First-principles data

Ti5ZnAl2 (I4/mmm, No. 139) by r²SCAN (remark: metallic, and in good metals electrons carry most of the heat) → K/μ 1.60, speed of sound (longitudinal) 6.00 km s⁻¹, v_t 3.51 km s⁻¹, average sound velocity 3.89 km s⁻¹, Debye temperature T_D 459 K, κ_L,min 1.1 W/m-K
Sc2Ir2Zn (Immm, No. 71) by r²SCAN → magnitude of the Zn quadrupole coupling constant 34.4 MHz, highest NQR transition frequency for Zn 9.82 MHz
MnInTiS3 (Cmcm, No. 63) by r²SCAN → net spin moment 0.00 Bohr magnetons per atom
C9H9NO2 (P-1, No. 2) by r²SCAN+rVV10 → V_zz(N) -6.04 ×10²¹ V/m², EFG asymmetry parameter η at the N site 0.32, magnitude of the N quadrupole coupling constant 2.99 MHz, highest NQR transition frequency for N 2.48 MHz
CrMoS4 (P-6m2, No. 187) by r²SCAN+rVV10 → K/μ 1.66, speed of sound (longitudinal) 4.50 km s⁻¹, v_t 2.61 km s⁻¹, average sound velocity 2.89 km s⁻¹, Debye temperature T_D 331 K, κ_L,min 0.80 W/m-K
Ge2SeS (P21/m, No. 11) by r²SCAN+rVV10 → K/μ 1.39, speed of sound (longitudinal) 3.52 km s⁻¹, v_t 2.13 km s⁻¹, average sound velocity 2.36 km s⁻¹, Debye temperature T_D 249 K, κ_L,min 0.55 W/m-K
YNi3Ga2 (P6/mmm, No. 191) by r²SCAN → reflectance dip wavelength 720 nm, reflectance at the dip 61 %
LaCuTe2 (P2/m, No. 10) by r²SCAN + spin-orbit coupling → SOC-induced split-off energy of the valence band 0.55 eV, spin splitting ΔE_VB 0.00 meV, valence-band spin-splitting constant 0.00 eV Å, conduction-band spin splitting Δ_c 0.00 meV, conduction-band spin-splitting coefficient α 0.00 eV Å
C24H32N2O4 (P-1, No. 2) by r²SCAN+rVV10 → calculated direct gap E_g^dir 1.19 eV
RhInGa (P-62m, No. 189) by r²SCAN → Drude plasma frequency 4.40 eV, rms band velocity at the Fermi level 6.35 ×10⁵ m/s, resistivity–mean free path product (ρλ) 17.5 ×10⁻¹⁶ Ω m², ħω_p,min 3.90 eV, maximum plasma frequency 4.63 eV, ρ × λ (best axis) 16.6 ×10⁻¹⁶ Ω m²
RaSrN4 (C2) by r²SCAN → Fermi-level density of states 0.25 per eV per atom
Na4In3GaO8 (R-3m, No. 166) by r²SCAN shifted to the HSE06 gap → E_onset (direct absorption, α = 1/μm) 4.23 eV, calculated excess of the optical onset over the energy gap 0.48 eV, E_onset (direct absorption, α = 10/μm) 4.71 eV, coefficient of direct absorption for 589 nm light 0.00 per μm, maximum theoretical PV efficiency for a 0.5-micrometer-thick absorber (direct absorption only) 0.0 %
C2O2N2Br2 (P212121) by r²SCAN+rVV10 → hole effective mass along [100] 2.3 m0, hole effective mass along [010] 3.5 m0, hole effective mass along the c axis 9.9 m0
CeNpN3 (Pnma) by HSE → calculated direct gap E_g^dir 0.63 eV
CeIr2Sn2 (P4/nmm, No. 129) by r²SCAN → atomic volume 21.6 Å^3/atom [measured: volume = 20.33 Å³/atom (diffraction)]
Ti2Pd3Cu4 (C2/m, No. 12) by r²SCAN (remark: metallic, and in good metals electrons carry most of the heat) → K/μ 2.77, speed of sound (longitudinal) 5.29 km s⁻¹, v_t 2.61 km s⁻¹, average sound velocity 2.93 km s⁻¹, Debye temperature T_D 366 K, κ_L,min 1.0 W/m-K
Sr2InNbO6 (C2/m, No. 12) by r²SCAN → elastic stiffness C44 53.4 GPa, elastic stiffness C55 84.0 GPa, elastic stiffness C66 56.8 GPa, elastic stiffness C15 -1.9 GPa, elastic stiffness C25 -10.4 GPa, elastic stiffness C35 -15.4 GPa
Tl2CrO4 (Pnma, No. 62) by r²SCAN → ΔE_hull 0.0 meV per atom, energy of cohesion 4.26 eV/atom, ρ 6.93 g/cm³, formation energy E_f calculated with spin–orbit coupling (SOC) -1.488 eV/atom [measured: density = 6.91 g/cm³, formation enthalpy = -225.8 kcal/mol (298 K)]
Fr2NaBi (P63/mmc) by r²SCAN+rVV10 → E(VB) − E(VB−1) 0.00 eV
WMo3Te4Se4 (P3m1, No. 156) by r²SCAN+rVV10 → calculated band-gap energy 0.51 eV
Ti4FeIr3 (I4/mmm) by r²SCAN → K_0 218 GPa
Dy4Te3S4 (C2/m, No. 12) by r²SCAN+rVV10 → mean Bader atomic volume of dysprosium 16.2 Å³, mean Bader atomic volume of tellurium 41.0 Å³, mean Bader atomic volume of sulfur 27.9 Å³
NdFe4B4 (P42/n) by r²SCAN → rigidity modulus 112 GPa, Young's modulus 272 GPa, Poisson's ratio (μ) 0.21, ρ 6.98 g/cm³, bulk modulus −V(∂P/∂V) 158 GPa, elastic anisotropy (universal index) 0.25
YMnCoSi2 (I-4m2, No. 119) by r²SCAN → K_0 128 GPa
Ta7Mn6 (R-3m) by r²SCAN → Fermi-level density of states g(E_F) in the presence of SOC 0.82 per eV per atom, atomisation energy per atom including spin-orbit effects 5.62 eV/atom
AgAs2 (P21/c) by r²SCAN + spin-orbit coupling → spin splitting ΔE_VB 0.00 meV, valence-band spin-splitting constant 0.00 eV Å, conduction-band spin splitting Δ_c 0.00 meV, conduction-band spin-splitting coefficient α 0.00 eV Å
Na2B2S5 (Pnma, No. 62) by r²SCAN → heat of formation -0.82 eV/atom
CrMn2Ni9 (P4/mmm) by r²SCAN → imaginary part of the interband dielectric function at 0.5 eV 83, imaginary part of the interband dielectric function at 0.75 eV 61, imaginary part of the interband dielectric function at 1 eV 41, imaginary part of the interband dielectric function at 1.25 eV 35, imaginary part of the interband dielectric function at 1.5 eV 24, imaginary part of the interband dielectric function at 2 eV 33
Ag5Te4 (I4/m) by r²SCAN → imaginary part of the interband dielectric function at 3 eV 8.5, imaginary part of the interband dielectric function at 5 eV 6.7
Ta2NiRuSn2 (I-42d) by r²SCAN → K/μ 2.15, speed of sound (longitudinal) 4.98 km s⁻¹, v_t 2.67 km s⁻¹, average sound velocity 2.98 km s⁻¹, Debye temperature T_D 335 K, κ_L,min 0.82 W/m-K
YCu2B2C (I4/mmm) by r²SCAN → average Y Bader charge 1.87 e, average Cu Bader charge 0.00 e, average B Bader charge 0.41 e, average C Bader charge -2.68 e
Tl2BaMnBr6 (P21/c) by r²SCAN+U+rVV10 → average Tl Bader charge 0.69 e, average Ba Bader charge 1.56 e, average Mn Bader charge 1.38 e, average Br Bader charge -0.72 e